Simulation summary

Crystal	Symmetry	Case	Theory	Remark	Result	experiment
bismuth calcium niobate	Cmc21	(110) surface plane	r2SCAN	-	ionization energy 6.4 eV	-
MnGa2Se4	I-4	gap: G0W0, wavelength: 589, thickness: 500	r2SCAN with independent particles and G0W0's gap, at long wavelengths	-	static refractive index in the independent-particle approximation 2.45; independent-particle birefringence Δn in the long-wavelength limit 0.010	-
yttrium gallium oxide (Y6Ga2O)	P21/c	-	r2SCAN	-	ρ_calc 5.10 g/cm3; energy relative to the most stable decomposition products 50 meV atom⁻¹; cohesive energy 4.72 eV/atom; D(EF) 0.41 per eV per atom	-
scandium aluminum titanium fluoride (Sc7Al8TiF48)	R-3	-	r2SCAN	the magnetic order is undecided	highest magnetic moment on any atom 0.72 μ_B; net magnetization 0.01 T; energy by which FM order is favored over the best competing order 0.0 meV per magnetic atom	-
ordered In0.5Ga0.5Te0.5Se0.5	P-6m2	-	r2SCAN	-	modulus of rigidity (G) 12 GPa; elastic modulus 29 GPa	-
titanium niobium carbide (Ti2NbC2)	R-3m	-	r2SCAN	-	highest magnetic moment on any atom 0.16 μ_B; net magnetization 0.13 T; absolute DOS spin polarization at EF 1 %; energy by which FM order is favored over the best competing order 11 meV per magnetic atom	-
aluminum tantalum oxide (AlTa2O6)	Cmmm	-	r2SCAN	-	modulus of rigidity (G) 128 GPa; elastic modulus 328 GPa	-
barium hafnium oxide (Ba2HfO4)	I4/mmm	-	an estimate of Ce³⁺'s light (r2SCAN+U ΔSCF and a learned potential's force constants)	-	estimated Stokes shift for trivalent cerium 0.39 eV; estimated PL linewidth of each Ce(III) doublet component at T = 300 K 253 meV	-
La3MgAlS7	P63	(10-10) surface	r2SCAN	-	surface energy 0.8 J/m2	-
Li2SnSeS2	Cmc21	-	HSE06	-	magnetic moment per atom 0.0 μ_B/atom	-
Sr-Mg compound SrMg5	P63/mmc	-	RPBE	-	energy of hydrogen adsorption with the revised Perdew–Burke–Ernzerhof (RPBE) functional -0.52 eV; energy of oxygen adsorption with the revised Perdew–Burke–Ernzerhof (RPBE) functional -2.25 eV; difference in energy of adsorption (H minus O) at the GGA-RPBE level 1.72 eV	-
ordered Ga0.5Al0.5As0.5P0.5	R3m	H_i center	the study of a defect (r2SCAN, against HSE06's band edges)	-	defect formation energy at mid-gap under the most favorable growth conditions 2.00 eV	-
Al35As36Ge	P-3m1	-	r2SCAN	-	calculated energy gap 0.0 eV	-
CuPS3Tl	P21/c	-	r2SCAN	-	formation energy -0.4 eV/atom	-
calcium manganese oxide (Ca2Mn3O8)	C2/m	-	r2SCAN+U+rVV10	the magnetic order is undecided	highest magnetic moment on any atom 2.63 μ_B; net magnetization 0.71 T; energy by which FM order is favored over the best competing order 0.0 meV per magnetic atom	ordered moment 2 μB (for Mn, 4 K, neutron powder diffraction)
Pb(SCN)2	C2/c	-	the study of doping limits (r2SCAN+rVV10, against HSE06's band edges)	-	CBM energy minus n-type Fermi-level pinning energy 1.43 eV	-
cadmium indium bismuth sulfide (CdIn4Bi4S)	R3m	-	r2SCAN+rVV10	-	formation energy -0.1 eV/atom	-
C3A	R-3	-	r2SCAN+rVV10	-	magnetic moment per atom 0.0 μ_B/atom	-
LaNi2O6Sb	P-1	-	r2SCAN+U+rVV10	-	mean atomic volume 12 Å³/atom	-
manganese cobalt silicide (Mn3Co8Si5)	Pm-3m	Zn at infinite dilution	r2SCAN	-	dissolution energy of zinc 0.04 eV; solution energy of Zn referenced to its chemical potential at saturation 0.17 eV; Zn solute misfit volume ΔV 0.4 Å³	-
Mg-Ag-Ga compound Mg4Ag2Ga5	P2/m	(010) surface plane	r2SCAN	-	surface energy 0.8 J/m2	-
strontium aluminum silicide (Sr3Al3Si2)	Cmcm	-	r2SCAN	-	formation energy -0.4 eV/atom	-
Fe-Co-Al compound Fe3Co4Al	P4/mmm	(100) surface plane	the study of adsorption in BEEF-vdW (on RPBE's structures)	-	Bayesian error estimate σ for the adsorption energy of hydrogen (BEEF-vdW) 0.08 eV; Bayesian error estimate σ for the adsorption energy of sulfur (BEEF-vdW) 0.17 eV; BEEF-vdW ensemble standard deviation of E_ads(H) − E_ads(S) 0.15 eV	-
copper iron oxide (CuFeO3)	R-3	(01-15) surface plane	r2SCAN+U+rVV10	-	surface energy 1.6 J/m2	-